GeC3O8 in C2 (+3% uniaxial strain along [100], other dimensions held) was studied in DFT-LDA, where its conduction-band effective mass equals 1.04 m₀.

KMgYN2 in P-4m2, tetragonal (under an applied pressure of 4 GPa) was studied in DFT-LDA, where its conduction-band effective mass equals 0.33 m₀.

Within revPBE, BaSnTe2 in R-3m is found to have a conduction-band effective mass of 0.22 m₀.

beta-gallium selenide (under an applied pressure of 1.5 GPa) was studied in PBE+D3(BJ) (remark: doubtful), where its conduction-band effective mass equals 0.32 m₀. When GaSe (hexagonal, P63/mmc) at ambient pressure is measured, the electron mass is 1.6 m_e (along c).

Ga3AlO6 in Cm, monoclinic ((001) biaxial strain, ε = -1%) was studied in DFT-LDA, where its conduction-band effective mass equals 0.28 m₀.

cadmium thiogallate in Fd-3m, cubic (under uniaxial strain of -1.2% in the [001] direction) was studied in GGA-PBEsol, where its conduction-band effective mass equals 0.11 m₀. Experiment gives unstrained CdGa2S4 (I-4) an electron mass of 0.19 m_e (single crystal, in the basal plane, 10 K, analysis of measured exciton spectra).

BaSnN2C2S2Cl2 in Pm, monoclinic ((001) biaxial strain, ε = -1.6%) was studied in GGA-PBEsol, where its conduction-band effective mass equals 0.86 m₀.

Ge5STe4 in Cm (+1.2% biaxial strain in the (001) plane) was studied in r²SCAN, where its conduction-band effective mass equals 0.24 m₀.

Within AM05, TaNbO5 in Pmc21, orthorhombic (+1.5% [010] uniaxial strain, lateral dimensions fixed) (remark: doubtful) is found to have a conduction-band effective mass of 1.05 m₀.

Within GGA-PBE, KSn2Cl5 in I4/mcm, tetragonal (under an applied pressure of 2 GPa) (remark: doubtful) is found to have a conduction-band effective mass of 0.49 m₀.

Within GGA-PBEsol, paraelectric lithium niobate (under an applied pressure of 4.5 GPa) is found to have a conduction-band effective mass of 0.60 m₀.

Within r²SCAN, Y2GeSiO7 in Cm, monoclinic is found to have a conduction-band effective mass of 0.49 m₀.